First-principles data

Co2SbAsS2 in P21, +1% uniaxial strain along [001] | DFT (LDA) | volume per atom: 15 A^3/atom
AuAg4 in I4/m | r²SCAN+SOC | volume per atom: 17 A^3/atom
HfAg2 in P4/nmm, at 5 GPa | DFT-PBEsol | volume per atom: 18 A^3/atom
Mo2Cr3Fe in R-3m, +1.5% uniaxial strain along [11-20] | DFT-r2SCAN | volume per atom: 13 A^3/atom
Mg2HgZn3S6 in P3m1 | DFT-PBEsol | volume per atom: 21 A^3/atom
Ag in Fm-3m, +1% uniaxial strain along [110] | WC | volume per atom: 17 A^3/atom [measured: unstrained Ag (Fm-3m): volume 16.87 Å³/atom (diffraction)]
LiAgSO4 in I-4 | DFT-r2SCAN | volume per atom: 14 A^3/atom
Zn2CdAl3Bi3Te3 in Cm | PET-MAD-S 1.6+D3(BJ) (machine-learned potential) | volume per atom: 31 A^3/atom
RbSiH2 in C2 | r²SCAN+D4 | volume per atom: 24 A^3/atom
Zn2Ge2PAs3 in C2 | DFT-r2SCAN | volume per atom: 22 A^3/atom
TaW3Mo4 in Pmmm, -0.75% biaxial strain in the (100) plane | DFT-r2SCAN | volume per atom: 16 A^3/atom
CuZn2Ga in Pmm2 | DFT-r2SCAN | volume per atom: 14 A^3/atom
PbZn3Te4 in P-43m | r²SCAN+rVV10+SOC | volume per atom: 32 A^3/atom
CuAlSn2O6 in R3, at 16 GPa | OFR2 | volume per atom: 10 A^3/atom
Ag2Al2STeSe2 in C2 | MS0 | volume per atom: 25 A^3/atom
MgNbRuNi in F-43m | rMS-RPBEl | volume per atom: 15 A^3/atom
AgAlTe2 in P3m1 | LC-ωPBE | volume per atom: 26 A^3/atom [measured: AgAlTe2 (I-42d): volume 29.31 Å³/atom (diffraction)]
Ag2MnPbS4 in I-42m | DFT-HSE06 (remark: doubtful: it relaxed to a cell whose proportions differ from the given one's by over 8%) | volume per atom: 25 A^3/atom
LaAlO3 in Imma | DFT-r2SCAN | volume per atom: 11 A^3/atom [measured: LaAlO3 (Pm-3m): volume 11.11 Å³/atom (diffraction)]
K2TaNbO6 in Imm2 | DFT-r2SCAN | volume per atom: 13 A^3/atom
Ni7Al in I4/mmm | EAM (force field) | volume per atom: 11 A^3/atom
ordered Mg0.8Zn0.2O in Immm, at 2 GPa | WC | volume per atom: 9 A^3/atom
palmierite-type Ba3V2O8 | TM | volume per atom: 16 A^3/atom [measured: volume 15.70 Å³/atom (diffraction)]
Hf2CrAuC in P4/mmm, at 4 GPa | DFT-PBEsol | volume per atom: 15 A^3/atom
defect chalcopyrite MnGa2S4, -1.5% biaxial strain in the (001) plane | DFT-HSE06 | volume per atom: 22 A^3/atom [measured: unstrained MnGa2S4 (C2/c): volume 20.77 Å³/atom (diffraction)]
ZrTa2C in Cmmm, +1% biaxial strain in the (001) plane | DFT-HSE06 | volume per atom: 16 A^3/atom
PdP2 in C2/c | MACE-MPA-0 (machine-learned potential) | volume per atom: 17 A^3/atom
BaSr3Co2Pd2N2 in Fmmm, +0.5% biaxial strain in the (010) plane | DFT-PBEsol | volume per atom: 20 A^3/atom
NbCo2 in Immm | DFT-PBEsol | volume per atom: 13 A^3/atom [measured: NbCo2 (Fd-3m): volume 12.95 Å³/atom (diffraction)]
Pb2Sn2Se2TeS in Cm, -0.8% uniaxial strain along [010] | PET-OMAD-S (machine-learned potential) | volume per atom: 28 A^3/atom
Ti4N2PSe in P-6m2 | MACE-MPA-0 (machine-learned potential) | volume per atom: 13 A^3/atom
LiH in R3m, -4.5% biaxial strain in the (0001) plane | TPSSh | volume per atom: 7 A^3/atom [measured: unstrained LiH (Fm-3m): volume 8.16 Å³/atom (diffraction)]